compound & symmetry & system & functional & remark & result & measured \\
\hline
cubic perovskite SrTiO3 & - & +1.6% equibiaxial strain in (001), other strain components zero & GW (G₀W₀@PBE) & - & theoretical direct gap Eg,dir 3.441 eV & unstrained SrTiO3 (cubic perovskite, Pm-3m): smallest direct gap = 3.75 eV \\
clinoenstatite-type MgGeO3 & - & at a pressure of 6 GPa & PBE & - & mean atomic volume 10.9 Å^3/atom & MgGeO3 (C2/c) at ambient pressure: volume = 10.88 Å³/atom (293 K, diffraction) \\
Fe2 Ni5 & Immm & - & MACE-MPA-0 (machine-learned potential) & - & mean atomic volume 11.2 Å^3/atom & - \\
Cs2 F6 Si1 & Fm-3m & -2% [111] uniaxial strain & r2SCAN+D3(BJ) & - & static k value 4.6 & - \\
VTiGe2Si2 & F222 & - & r2SCAN & doubtful: it includes the strain energy of another functional's geometry & ΔEf -0.32 eV atom⁻¹ & - \\
GeSi3O8 & Immm & at 4 GPa & PBEsol & - & lattice parameter along the a axis 5.448 Å; lattice parameter b 5.958 Å; cell length c 6.004 Å; mass density 4.855 g cm⁻³; mean nearest-neighbour distance 1.774 Å; minimum first-shell distance around O 1.757 Å & - \\
C1 Ge1 Sn1 Ti1 & Pmm2 & (001) plane strained biaxially by -0.5% & PBE & - & mean atomic volume 19.6 Å^3/atom & - \\
O6 Pb2 Ti1 Zr1 & Amm2 & -1% [100] uniaxial strain & LDA & - & strain-induced change in total energy 0.758 meV/atom; tension-positive uniaxial stress -1.771 GPa & - \\
As1 Bi1 Na6 & P-6m2 & - & SevenNet-0 (machine-learned potential) & - & bulk modulus B0 17 GPa & - \\
Pt & Fm-3m & - & r2SCAN & - & c44 60.45 GPa; Voigt-Reuss-Hill Poisson ratio ν_VRH 0.408; isotropic aggregate VP 4.033 km/s; speed of sound (shear waves, polycrystal) 1.587 km/s; Debye temperature (elastic) 215.6 K & C44 = 76.5 GPa (fcc), Poisson's ratio = 0.39, longitudinal speed of sound = 4.075 km/s (298 K), transverse speed of sound = 1730 m/s (293 K), Debye temperature = 225 K \\
Fe1 Ga1 O3 & R32 & - & HSE06 & not the ground state & net magnetization 1.00 Bohr magnetons per atom & Fe1 Ga1 O3 (orthorhombic Pc2_1n, Pna21): saturation moment per atom = 0.09 μB (ceramic, 5 K, vibrating sample magnetometry) \\
Co1 Lu2 O6 Zr1 & Fm-3m & - & PBE & doubtful & net magnetization 0.07 Bohr magnetons per atom & - \\
C2 Mo1 Si1 & P63mc & - & PW91 & - & mean atomic volume 11.8 Å^3/atom & - \\
ZrGe2SiO8 & C2/m & - & r2SCAN & - & theoretical VBM–CBM gap 3.02 eV & - \\
Nb1 O4 Sc1 & P-4m2 & - & HSE06 & - & theoretical direct gap Eg,dir 3.592 eV & Nb1 O4 Sc1 (monoclinic wolframite-type, P2/c): band gap = 4.8 eV (powder, UV-vis diffuse reflectance) \\
cubic BaTiO3 & Pm-3m & - & WC & - & E − E(Amm2) 3.60 meV/atom & - \\
L12 TaCo3 & - & - & PBEsol & - & electronic DOS in a window of about ±0.2 eV centered on the Fermi energy 0.990 states/eV per atom; mean carrier speed at the Fermi energy 2.520 10⁵ m/s & - \\
In3 P2 Sb1 & I-4m2 & (110) plane strained biaxially by -0.5% & LDA+SOC & without LO-TO splitting & highest phonon wavenumber at q = 0 (without LO–TO splitting) 307 cm⁻¹ & In3 P2 Sb1 (alloy, F-43m): highest zone-centre phonon = 295 cm⁻¹ (film, room-temperature Raman scattering) \\
ferruccite (NaBF4) & Cmcm & +1% biaxial strain in the (001) plane & PBE & without LO-TO splitting & highest phonon wavenumber at q = 0 (without LO–TO splitting) 1052 cm⁻¹ & - \\
TaW2Mo & P2/m & +2% uniaxial strain along [010] & PBEsol & - & theoretical VBM–CBM gap 0.00 eV & - \\
Ga1 N4 Sc3 & R-3m & - & PBEsol & - & ΔEf -1.57 eV atom⁻¹ & - \\
In1 N2 Sc1 & P4/mmm & +3.6% [110] uniaxial strain & r2SCAN & - & lowest zone-centre optic mode frequency (negative when imaginary) 64.10 cm⁻¹ & - \\
CdSnSi2O6 & C2/c & +2.4% biaxial strain in the (001) plane & r2SCAN & - & mean atomic volume 13.3 Å^3/atom & - \\
Cd1 In2 Se2 Te2 & Ama2 & - & MACE-MPA-0 (machine-learned potential) & - & speed of sound (shear waves, polycrystal) 1.528 km/s; Debye temperature (elastic) 156.4 K & - \\
Mg1 O3 Zr1 & P4mm & - & SCAN & - & mean atomic volume 14.0 Å^3/atom & - \\
Cd1 Cl2 & Ibam & - & HSE06 & - & theoretical direct gap Eg,dir 4.483 eV & Cd1 Cl2 (R-3m): band gap = 6.4 eV (single crystal, near-normal-incidence reflectance) \\
Cd2Hg2ZnSe5 & Imm2 & on the lattice of Cd2Hg2ZnS5 & r2SCAN0 & - & theoretical VBM–CBM gap 2.06 eV & - \\
S8 Ta1 W3 & Imm2 & - & LDA & - & mean atomic volume 17.1 Å^3/atom & - \\
Ag2 S4 Sn1 Zn1 & I-42m & - & SevenNet-0 (machine-learned potential) & - & Debye temperature (elastic) 199.5 K & - \\
Li2 Nb1 S6 Ta1 & R3 & (0001) plane strained biaxially by +1% & PET-MAD-S 1.6 (machine-learned potential) & - & mean atomic volume 19.4 Å^3/atom & - \\
face-centered cubic Au & - & - & PET-OMat-S (machine-learned potential) & - & mean atomic volume 17.9 Å^3/atom & volume = 16.88 Å³/atom (293 K, diffraction) \\
Hf1 Si6 Ta2 & C222 & - & LDA & - & electronic DOS in a window of about ±0.2 eV centered on the Fermi energy 0.204 states/eV per atom & - \\